Computed values

formula, space group, system, experimental value, method, remark, result
MgZn3O4, -, "(010) film, about 8 Å thick ({110} on the underlying tetragonal axes), with Cd for the outermost Zn", -, PBE, -, average nearest-neighbor distance 1.976 Å; vertical distance between the top and bottom atoms 7.245 Å; first-neighbor distance from a substitutional site to the film's host atoms 2.203 Å
tetragonal LaRhGe₃, I4mm, "Ge-site Ga (Ga_{Ge}) (4-fold site), 1 in 15", -, PET-MAD-S 1.6 (machine-learned potential), -, substitution energy -0.19 eV
rhombohedral Li₂ZrTeO₆, R3, "Li-site Mg (Mg_{Li}) (site 1 of 2), 1 in 8", undoped Li2ZrTeO6 (R3): band gap 4.08 eV, r2SCAN, -, calculated widest gap in the density of states around EF 2.780 eV; calculated electronic gap between occupied and empty levels 0.000 eV
monoclinic Sc₃In₂GaN₆, C2/m, -, -, PBEsol, doubtful, harmonic mean of the directional hole effective masses 0.409 m_e
tetragonal titanium diantimonide (TiSb₂), I4/mcm, "(1 0 1) slab, 4.3 Å film", -, PBEsol, -, average nearest-neighbor distance 2.770 Å; vertical distance between the film's topmost and bottommost nuclei 3.362 Å; smallest interatomic separation 2.761 Å
MgZnSSe, P3m1, "(11-20) surface, 8.1 Å film", -, RPBE, -, valence band maximum below the vacuum level 6.02 eV
ZrV2H4, I41/a, -, -, optB86b-vdW, -, formation enthalpy -0.35 eV atom⁻¹
orthorhombic Co₃Al₂GeO₈, Imm2, -, -, r2SCAN, -, largest local magnetic moment (spin contribution) 2.398 μB
monoclinic zinc metasilicate (ZnSiO₃), C2/m, "(1 0 0) slab, 11.8 Å film", -, r2SCAN, doubtful: it includes the strain energy of another functional's geometry, surface energy σ 1.93 J/m2
rhombohedral InGa₃PSb₃, R3m, -, -, PBE, -, DOS near EF (about ±0.4 eV) 0.057 states/eV per atom
monoclinic K₂Ag₂SiGeO₆, C2, -, -, PBEsol, doubtful: the cell and its end members may not have kept one structure, formation energy referenced to the C2/c phases of KAgSiO₃ and KAgGeO₃ 3.333 meV atom⁻¹
trigonal HfSSe, P3m1, -, -, MACE-MPA-0+D3(BJ) (machine-learned potential), -, atomic volume 22.7 Å³ per atom